Formula; Symmetry; Case; Functional; Result; expt.
TiNaSb; P4/nmm; -; r2SCAN; volume 24.9 Å³ per atom; -
Ga4Y3; Cmcm; -; PBE; net moment 0.00 μB per atom; -
1T-lithium titanium disulfide; -; -; r2SCAN; "shear modulus 47.5 GPa; Young's modulus 113 GPa"; -
Y5Hf2C2N5; R-3m; no spin; r2SCAN; "density 7.55 g/cm³; cohesive energy 6.80 eV/atom; states at Fermi level 0.06 per eV per atom"; -
Ba3Zr2O9; Immm; -; r2SCAN+rVV10; volume 14.6 Å³ per atom; -
Ti2CN; I4_1/amd; spin-unpolarized; r2SCAN; "density 5.16 g/cm³; cohesive energy 6.95 eV/atom; states at Fermi level 0.31 per eV per atom"; -
CuLaO2; Pa-3; -; r2SCAN; "density 6.55 g/cm³; cohesive energy 5.74 eV/atom"; -
PdSeS; P2_1/c; -; HSE06; calculated band gap 0.99 eV; PdSeS (alloy, Pbca): band gap 0.65 eV